First-principles data

formula  symmetry  system  theory  remark  result  measured
Ge3As4  P6_3/m, #176  -  DFT (PBE)  -  calculated bandgap 0.00 eV  -
dimagnesium silicate (Mg2SiO4)  P-3m1, #164  -1.5% biaxial strain in the (10-10) plane  DFT (PBEsol)  -  average volume per atom 10.3 A^3/atom  unstrained Mg2SiO4 (Pnma): volume 10.34 Å³/atom (296 K, diffraction)
PbGe  P6_3mc, #186  +0.75% biaxial strain in the (11-20) plane  LAK  -  average volume per atom 35.0 A^3/atom  -
Sc3In2Al3N8  C2/m, #12  -  PET-OMat-S (machine-learned potential)  -  lowest q = 0 optical phonon frequency ν_opt (minus sign if imaginary) -185.1 cm⁻¹  -
Zn2HfGeO6  R-3, #148  on the lattice of Zn2HfSnO6  HSE06@PBE  -  calculated minimum direct band gap 4.151 eV  -
In2GaTe2Se  Immm, #71  -  r²SCAN+rVV10  doubtful: it includes the strain energy of another functional's geometry  enthalpy of formation -0.38 eV atom⁻¹  -
Na5InSe2S2  P2_1, #4  -  DFT (PBEsol)  -  calculated bandgap 1.69 eV  -
stannic sulfide (SnS2)  -  2D form  DFT (PBEsol)  -  calculated bandgap 1.52 eV  -
BaSnGe2O7  Imma, #74  -  DFT (PBEsol)  -  average volume per atom 11.8 A^3/atom  -
ScHf2Nb  Pmm2  -  DFT (PBE)  -  longest Hf–neighbour distance in the first coordination sphere 3.277 Å  -
LiAgGeS3  P2_1, #4  -  DFT (PBE)  -  hole effective mass (harmonic mean over directions) 1.661 m0  -
ordered Si3.5Ge1.5C2  Imm2, #44  -3% biaxial strain in the (001) plane  DFT (PBE)  -  calculated bandgap 0.00 eV  -
ordered In0.5Ga0.5As  P3m1, #156  +0.8% biaxial strain in the (0001) plane  MACE-MPA-0 (machine-learned potential)  -  average volume per atom 27.2 A^3/atom  -
La2TiBiO6  R3, #146  at 4 GPa  DFT (PBEsol)  -  max. atomic spin moment ms 0.095 μ_B  -
AlGa2N3  Imm2, #44  at 8 GPa  DFT (PBEsol)  -  average volume per atom 10.6 A^3/atom  -
CuGe2HfO5  P3m1, #156  -  rVV10  -  electronic density of states near the Fermi level (within about 0.2 eV) 0.243 states/eV per atom; spin polarisation in the vicinity of the Fermi level -16.93 %; max. atomic spin moment ms 0.079 μ_B  -
Ni4Zn3Si3  Pm, #6  -  DFT (LDA)  -  electronic density of states near the Fermi level (within about 0.2 eV) 0.258 states/eV per atom  -
RuMoCN  P3m1  -  SevenNet-l3i5 (machine-learned potential)  -  enthalpy of formation 0.13 eV atom⁻¹  -
bilayer Ruddlesden-Popper Sr3Mo2O7  -  -  PET-OMAD-S (machine-learned potential)  -  average volume per atom 13.2 A^3/atom  -
ordered InP0.4As0.6  Imm2, #44  -  PET-MAD-S 1.6+D3(BJ) (machine-learned potential)  -  lowest q = 0 optical phonon frequency ν_opt (minus sign if imaginary) 44.88 cm⁻¹  -
Sn3CO8  C2, #5  -  DFT (r2SCAN)  -  enthalpy of formation -1.50 eV atom⁻¹  -
wurtzite AlN  P63mc  -0.5% uniaxial strain along [0001]  PBEsol+D3(BJ)  -  hole effective mass (harmonic mean over directions) 0.647 m0  -
ordered W0.5Mo0.5O3  Pm, #6  -  PET-OMAD-S (machine-learned potential)  doubtful: it includes the strain energy of another functional's geometry  energy per atom referenced to the P21/m-ordered phase with 0% unlike pairs -2.048 meV per atom  -
AlInAu2Sb4  P222, #16  -  DFT (PBEsol)  -  density 9.082 g/cc; average nearest-neighbour interatomic distance 2.804 Å; unit-cell parameter a 3.125 Å; length of lattice vector b 7.705 Å; c lattice constant 7.767 Å; mean distance between the gold site and the 6 closest atoms 2.896 Å  -